Computed values

crystal, space group, system, theory, remark, calculated direct band gap [eV], experiment
C₄H₄GaI₃N₂, "P1̄, triclinic", "(001) biaxial strain, ε = -1.6%", LDA, -, 2.099, -
C₁₈H₄I₄N₄S₄, "P1̄, triclinic", -, M06-HF, -, 7.248, -
aluminum copper sulfide (AlCuS₂), "R3̄m, rhombohedral", -, B1WC, -, 3.319, "AlCuS2 (I-42d): band gap = 3.49 eV (300 K, optical)"
C₆H₆N₂O₄S, "Cc, monoclinic", P = 4.5 GPa, M06-HF, -, 8.973, -
hafnium sulfide (HfS₂), "Pa3̄, cubic", -, rev-vdW-DF2, -, 0.634, -
cadmium zinc tin oxide (CdZn₃SnO₆), "R3m, rhombohedral", +4.5% [11̄00]/[0001] shear strain, HSE, -, 1.298, -
C₁₇H₁₅NO₄, "P1, triclinic", "(001) biaxial strain, ε = -2%", B3LYP, -, 3.708, -
intermetallic Rb₃KZn₂Pb₂, "Pm, monoclinic", -, HSEsol, -, 0.769, -
cesium indium sulfide (CsInS₂), "R3̄m, rhombohedral", lattice parameters set to CsScS₂ values, WC, -, 2.192, -
C₄H₆N₆O₃, "C2/c, monoclinic", "(001) biaxial strain, ε = -2.4%", HSE06+D3, -, 3.225, -
Ti₂PbGeO₆, "Fm3̄m, cubic", P = 8 GPa, SCAN, -, 2.206, -
Zn₆SSe₂Te₃, "Pm, monoclinic", "(001) biaxial strain, ε = +3%", optB88-vdW, -, 0.908, -
tin molybdenum sulfide (SnMoS₄), "I4₁md, tetragonal", -, HSE, doubtful, 0.647, -
wurtzite ZnTe, "P6₃mc, hexagonal", -1% strain applied along the [112̄0] axis, LDA, -, 1.291, "ZnTe (P63mc): band gap = 2.3 eV (nanostructure, micro-photoluminescence of single nanowires at room temperature)"
magnesium aluminum tin oxide (MgAl₂SnO₆), "P3̄m1, trigonal", -, r2SCAN+D3(BJ), -, 0.530, -
Ca2GeS4, P21/m, -, revTPSS, -, 2.499, -
tetragonal GaAgS₂, -, "(110) biaxial strain, ε = -1.6%", SCAN+rVV10, -, 1.491, "unstrained GaAgS2 (I-42d): band gap = 2.7 eV (77 K, photoluminescence excitation)"
Al₂ZnO₄ spinel, -, -, evGW0@PBEsol, -, 6.920, -
C₂₈F₁₄O₆, "P2₁/c, monoclinic", -, PBEsol+D3, -, 0.864, -
Zn₆Cd₂SeSTe₆, "Cm, monoclinic", -, HSE, -, 1.693, -
C₅₀H₆₀N₄S₂, "P1̄, triclinic", -, HSE06+D3(BJ), -, 1.048, -
indium tin fluoride (In₂SnF₆), "C2/m, monoclinic", -, OFR2, -, 2.308, -
rubidium lithium gold hydride (Rb₂LiAuH₆), "I4/mmm, tetragonal", +0.5% strain applied along the [100] axis, HSE, -, 3.859, -
cadmium mercury oxide (Cd₃Hg₅O₈), "P1, triclinic", -, r2SCAN+D3(BJ), -, 0.868, -